First-principles data

At the DFT (PBE) level, a Pb atom occupying a Bi lattice site in a sheet of BiSbSTe$_{2}$ (1 in 4) shows a lattice constant a of 4.231 Å, a lattice constant b of 7.372 Å, a height between the outermost atoms of 7.021 Å, a mean distance from the doped site to its 6 nearest neighbours of 3.053 Å and a change in area per atom of 0.355 %. At the DFT (PBE) level, a Ta atom occupying a W lattice site in rhombohedral Li$_{2}$TiWO$_{6}$ (space group R3) (1 in 4) shows a lattice constant a of 5.122 Å, a lattice constant c of 13.76 Å, a mean distance from the doped site to its 6 nearest neighbours of 2.002 Å and a change in volume per atom of 0.790 %. According to DFT (PBE), cubic Cd$_{4}$S$_{3}$Se (space group P-43m) has a lattice constant a of 5.982 Å. According to DFT (PBEsol), tetragonal silver(I,III) oxide (space group I4$_{1}$/a) has a lattice constant a of 6.753 Å, a lattice constant c of 9.233 Å, a density of 7.814 g/cm³, a mean distance to the nearest neighbour of 2.044 Å and a shortest distance between two atoms of 2.027 Å. Experiment gives it a = 6.833, c = 9.122 Å (diffraction). Experiment gives AgO (P21/c) a density of 7.483 g/cm³ (298 K). According to DFT (PBE), a Cd atom occupying an Al lattice site in trigonal ScAlN$_{2}$ (space group P3m1) (11.1% Cd) has a lattice constant a of 3.390 Å, a lattice constant c of 5.164 Å, a mean distance from the doped site to its 4 nearest neighbours of 2.280 Å and a change in volume per atom of 2.129 %. At the PBE+D3(BJ) level, a Zn atom occupying a Ga lattice site (site 1 of 3) in trigonal InGa$_{3}$S$_{4}$ (space group P3m1) (1 in 12) shows a lattice constant a of 3.683 Å, a lattice constant c of 15.41 Å, a mean distance from the doped site to its 4 nearest neighbours of 2.367 Å and a change in volume per atom of -0.745 %. According to DFT (PBE), rhombohedral BaYbPBr (space group R3m) has a lattice constant a of 4.445 Å, a lattice constant c of 22.55 Å, a density of 5.441 g/cm³, a mean distance to the nearest neighbour of 3.038 Å and a shortest distance between two atoms of 2.899 Å. According to r2SCAN meta-GGA, a P atom occupying an O lattice site in orthorhombic Ti$_{2}$N$_{2}$O (space group Cmc2$_{1}$) (1 in 6) has a lattice constant a of 10.24 Å, a lattice constant b of 5.992 Å, a lattice constant c of 5.433 Å, a mean distance from the doped site to its 2 nearest neighbours of 2.391 Å and a change in volume per atom of 1.497 %.